Within HISS, ScInSe2 [R-3m] is found to have a calculated bandgap energy Eg from HISS of 0.58 eV and a calculated HISS minimum direct gap minus fundamental gap of 1.23 eV.

Within HISS, In₈SbAs₇F₄₈ [R3̄] is found to have a calculated bandgap energy Eg from HISS of 4.77 eV.

Within HISS, La₄Ba₃O₉ [R3] is found to have a calculated bandgap energy Eg from HISS of 5.03 eV and a calculated HISS minimum direct gap minus fundamental gap of 0.00 eV.

In experiments on SnCa2O4 (Pbam), the band gap is 5.05 eV. SnCa₂O₄ [Pbam] was studied in HISS, where its calculated bandgap energy Eg from HISS equals 5.32 eV and its calculated HISS minimum direct gap minus fundamental gap equals 0.17 eV.

BeNa₂SiO₄ [P2₁/c] was studied in HISS, where its calculated bandgap energy Eg from HISS equals 7.57 eV and its calculated HISS minimum direct gap minus fundamental gap equals 0.13 eV.

Within HISS, Cu2CdSiSe2S2 [C2] is found to have a calculated bandgap energy Eg from HISS of 2.37 eV and a calculated HISS minimum direct gap minus fundamental gap of 0.00 eV.

InScTe₃ [Cmc2₁] was studied in HISS, where its calculated bandgap energy Eg from HISS equals 1.45 eV and its calculated HISS minimum direct gap minus fundamental gap equals 0.11 eV.

CuPt-ordered AlGaAs₂ [R3m] was studied in HISS, where its calculated bandgap energy Eg from HISS equals 2.07 eV and its calculated HISS minimum direct gap minus fundamental gap equals 0.00 eV.

Within HISS, delafossite AgLuO₂ [R3̄m] is found to have a calculated bandgap energy Eg from HISS of 4.21 eV and a calculated HISS minimum direct gap minus fundamental gap of 0.66 eV.

When NaAsS2 (P21/c) is measured, the band gap is 2.23 eV. Within HISS, NaAsS2 [P21/c] is found to have a calculated bandgap energy Eg from HISS of 2.16 eV and a calculated HISS minimum direct gap minus fundamental gap of 0.00 eV.

In the lab, AlN (P63mc) shows a band gap of 6.2 eV (2H, direct). wurtzite AlN [P63mc] was studied in HISS, where its calculated bandgap energy Eg from HISS equals 6.61 eV and its calculated HISS minimum direct gap minus fundamental gap equals 0.00 eV.

In₄ZnP₄S [R3m] was studied in HISS, where its calculated bandgap energy Eg from HISS equals 1.73 eV and its calculated HISS minimum direct gap minus fundamental gap equals 0.00 eV.